First-principles data

When HgLiFrSe2 (space group I-4m2) is calculated with DD-r2SCANH, the calculated bandgap is 2.04 eV.
When MgBa2SeO6 (space group Fm-3m) is calculated with DFT-r2SCAN (remark: doubtful), the reciprocal of the direction-averaged inverse hole effective mass is 1.402 m_e.
We ran DFT-HSE06 on ZrRuRhGa (space group F-43m) and found that its D(E) averaged from about 0.2 eV below to about 0.2 eV above E_F is 0.039 states/eV per atom, its arithmetic mean of the Voigt and Reuss shear moduli is 113.0 GPa, its isotropic Young's modulus in the Voigt–Reuss–Hill (VRH) scheme is 287.8 GPa, its single-crystal elastic constant C11 is 361.7 GPa, its single-crystal elastic constant C12 is 137.4 GPa and its single-crystal elastic constant C44 is 113.5 GPa.
We ran DFT (LDA) on Ba2As (space group Fm-3m) and found that its mean atomic volume is 37.3 Å³/atom. In experiments on Ba2As (I4/mmm), the volume is 38.07 Å³/atom (diffraction).
When AlAgSiS4 (space group I-4) is calculated with DFT-r2SCAN, the mean atomic volume is 21.4 Å³/atom.
We ran PET-OMAD-S (machine-learned potential) on CuSi2P3 (space group Imm2) (at 6 GPa) and found that its direction-averaged lattice contribution to the thermal conductivity at room temperature is 22.75 W m-1 K-1 and its average κ_L at room temperature (isotopically pure) is 23.07 W m-1 K-1.
When Nb3B4 (space group Immm) (-2.4% biaxial strain in the (100) plane, other dimensions held) is calculated with DFT-PBEsol (remark: without LO-TO splitting), the highest Γ-point phonon frequency is 841 cm^-1.
When marcasite-type CuSe2 is calculated with DFT-r2SCAN, the mass density is 6.268 g/cc, the mean nearest-neighbour distance is 2.412 Å, the unit cell dimension a is 5.031 Å, the b-axis lattice constant is 6.196 Å, the c is 3.765 Å and the mean first-shell distance ⟨R⟩ for the Se site is 2.339 Å. When it is measured, a = 5.025, b = 6.194, c = 3.745 Å (diffraction, on the paper's own axes).
When Cd3MgTe3Se (space group Pm) is calculated with DFT (LDA), the formation energy is -0.46 eV per atom.
We ran DFT-HSE06 on Al3AgTi2 (space group P2/m) and found that its D(E) averaged from about 0.4 eV below to about 0.4 eV above E_F is 0.320 states/eV per atom.
When Cu3WTi4 (space group P4/mmm) is calculated with TPSS, the D(E) averaged from about 0.2 eV below to about 0.2 eV above E_F is 0.901 states/eV per atom, the spin polarization near the Fermi level is -3.08 % and the largest local magnetic moment (spin contribution) is 0.678 μB.
We ran r2SCAN+D4 on Sr2CsO6I (space group R-3) and found that its mean atomic volume is 17.7 Å³/atom.
We ran PBEsol on HSE06 bands + SOC on B3 AlAs (+1.2% shear strain between [001] and [110]) and found that its directionally averaged electron mobility at room temperature is 468.8 cm2/V·s and its μ_p at room temperature (isotropic average) is 258.3 cm2/V·s. Experiment gives unstrained AlAs (cubic, F-43m) an electron mobility of 180 cm²/(V s) (300 K). Experiment gives unstrained AlAs (zincblende, F-43m) a hole mobility of 105 cm²/(V s).
We ran PET-OMat-S (machine-learned potential) on CdS (space group C2) and found that its mean atomic volume is 23.2 Å³/atom. Measurements on CdS (F-43m) find a volume of 24.81 Å³/atom (diffraction).
We ran PET-OMAD-S (machine-learned potential) on CSi4 (space group C2/m) and found that its arithmetic mean of the Voigt and Reuss shear moduli is 69.22 GPa, its isotropic Young's modulus in the Voigt–Reuss–Hill (VRH) scheme is 173.4 GPa, its ν_VRH is 0.253, its empirical Vickers hardness estimate is 10.45 GPa, its aggregate compressional wave velocity V_P is 8.866 km s⁻¹ and its aggregate shear-wave velocity V_S is 5.101 km s⁻¹.
When TiSiO4 (space group I-4m2) is calculated with MS2 (remark: doubtful: it includes the strain energy of another functional's geometry), the formation energy is -2.79 eV per atom.
We ran r2SCAN+rVV10 on Nb4Si3GeS4 (space group I-42m) and found that its unit cell dimension a is 4.908 Å, its c is 15.59 Å, its mass density is 5.807 g/cc and its mean nearest-neighbour distance is 2.557 Å.
We ran MACE-MPA-0 (machine-learned potential) on Al3Cu2Co (space group C2/m) and found that its bulk elastic modulus is 151 GPa.
When Al3NiLa (space group I4mm) is calculated with optB88-vdW (remark: without LO-TO splitting), the highest Γ-point phonon frequency is 301 cm^-1.
When CdHg6Se7 (space group R3m) is calculated with DFT-PBEsol, the mean atomic volume is 28.7 Å³/atom.
When MgPbSe2 (space group P-3m1) is calculated with optB88-vdW, the minimum optical phonon frequency ω_min at the Γ point (imaginary modes negative) is 58.70 cm^-1.
We ran DFT-PBEsol on Cu3Au-type Ir3Ta (at 8 GPa) and found that its minimum optical phonon frequency ω_min at the Γ point (imaginary modes negative) is 139.1 cm^-1.
We ran DFT-r2SCAN on InYCu (space group P63/mmc) and found that its mean atomic volume is 21.6 Å³/atom.
We ran sX-LDA on Ga2S3 (space group Cmc21) and found that its calculated bandgap is 2.29 eV. As measured, Ga2S3 (α) has a band gap of 3.42 eV (77 K, transmission and reflectivity).